{"formula": "InTaN2O", "sg": "C2/m", "xc": "GGA-PBEsol", "average electron effective mass [m_0]": 0.44}
{"formula": "Sr2TiNbO6", "sg": "P4/mmm", "xc": "GGA-PBEsol", "mean atomic volume [Å³ per atom]": 12.4}
{"formula": "Fe5Co2Pt3", "sg": "P4/mmm", "xc": "GGA-PBE", "density [g/cm³]": 12.51, "average distance from each atom to its closest neighbor [Å]": 2.555, "unit cell dimension a [Å]": 2.750, "unit-cell parameter c [Å]": 17.25, "average distance from the Pt site to its 12 nearest neighbors [Å]": 2.713}
{"formula": "HfTi2NbSi4", "sg": "Pmmm", "xc": "PET-OMAD-S (machine-learned potential)", "bulk modulus [GPa]": 139}
{"formula": "ordered Cd0.5Zn0.5S0.5Se0.5", "sg": "Pmm2", "case": "constrained to the PbZnSSe lattice", "xc": "HSEsol", "calculated direct band gap [eV]": 1.225, "experiment": "Cd0.5Zn0.5S0.5Se0.5 (wurtzite, P63mc): band gap 2.45 eV (film, 300 K, optical transmission)"}
{"formula": "TiSiO4", "sg": "Pmc21", "xc": "rigid-ion Morse (force field)", "bulk modulus [GPa]": 24}
{"formula": "Hf2AgCd", "sg": "P4mm", "case": "(001)-plane biaxial strain: +1.5%", "xc": "GGA-PBE", "unit cell dimension a [Å]": 3.247, "unit-cell parameter c [Å]": 7.988, "density [g/cm³]": 11.38, "average distance from each atom to its closest neighbor [Å]": 2.984, "minimum first-shell coordination distance d_min of Ag [Å]": 2.935, "first-shell Ag bond distance (max.) [Å]": 3.247}
{"formula": "ordered Sn0.5Ge0.5Sb2Te4", "sg": "P2/m", "xc": "GGA-PBE", "E_f [eV per atom]": -0.02}
{"formula": "Al3B5N8", "sg": "Amm2", "case": "external pressure of 6 GPa", "xc": "r²SCAN+D3(BJ)", "remark": "doubtful", "average electron effective mass [m_0]": 0.82}
{"formula": "ordered TiSnS3.5Se0.5", "case": "nanosheet, uniaxially strained by +1.6% along a shortest lattice vector", "xc": "LDA", "remark": "doubtful", "E_strain [meV atom⁻¹]": 1.399}
{"formula": "ordered Mg0.6Zn0.4O", "sg": "Immm", "xc": "PBE+D3(BJ)", "directionally averaged hole effective mass (harmonic mean) [m_0]": 1.549}
{"formula": "Mn2STe", "sg": "Pm", "xc": "GGA-PBEsol", "remark": "doubtful", "unit cell dimension a [Å]": 6.491}
{"formula": "Cr3Si-type Mo3Pt", "xc": "PET-OMat-S (machine-learned potential)", "mean atomic volume [Å³ per atom]": 15.7, "experiment": "volume 15.50 Å³/atom (diffraction)"}
{"formula": "In2AlPAs2", "sg": "I-4m2", "xc": "GGA-PBE", "unit cell dimension a [Å]": 4.209, "unit-cell parameter c [Å]": 17.87, "density [g/cm³]": 4.590, "average distance from each atom to its closest neighbor [Å]": 2.542}
{"formula": "ordered Mg0.8Zn0.2O", "sg": "Immm", "case": "constrained to the Mg4CdO5 lattice", "xc": "PBE+D3", "directionally averaged hole effective mass (harmonic mean) [m_0]": 2.371}
{"formula": "ZrTaC2", "sg": "R-3m", "xc": "GGA-PBEsol", "DOS within ~0.4 eV of EF [states/eV per atom]": 0.274, "relative energy E_rel (reference: P-3m1 ordering) [meV atom⁻¹]": -45.50}
{"formula": "MoWO5", "sg": "I4mm", "case": "at 5 GPa", "xc": "GGA-PBE", "DOS within ~0.2 eV of EF [states/eV per atom]": 0.397}
{"formula": "ordered Sn0.25Ge0.375Si0.375", "sg": "Pm", "xc": "r²SCAN", "mean atomic volume [Å³ per atom]": 24.6}
{"formula": "CdBeSeTe", "sg": "P3m1", "xc": "GGA-PBEsol", "E_f [eV per atom]": -0.45}
{"formula": "Ba2ZrTiO6", "sg": "Pmm2", "xc": "GGA-PBE", "mean atomic volume [Å³ per atom]": 14.3}
{"formula": "Cr2O3", "sg": "R-3c", "case": "(11-20)-plane biaxial strain: +1%", "xc": "PET-OMat-S (machine-learned potential)", "mean atomic volume [Å³ per atom]": 10.4, "experiment": "unstrained Cr2O3 (R-3c): volume 9.66 Å³/atom (diffraction)"}
{"formula": "In5GaN6", "sg": "Cm", "xc": "GFN1-xTB (tight binding)", "lowest zone-center optical phonon frequency (negative if imaginary) [cm-1]": 68.68}
{"formula": "ZrTiSnTe6", "case": "nanosheet", "xc": "HSE06", "remark": "doubtful: this k-mesh is coarse for a metal", "work function Φ [eV]": 5.01}
{"formula": "ordered In0.5Ga0.5As", "sg": "Cm", "xc": "GGA-PBE", "remark": "doubtful: it includes the strain energy of another functional's geometry", "E_f [eV per atom]": -0.25}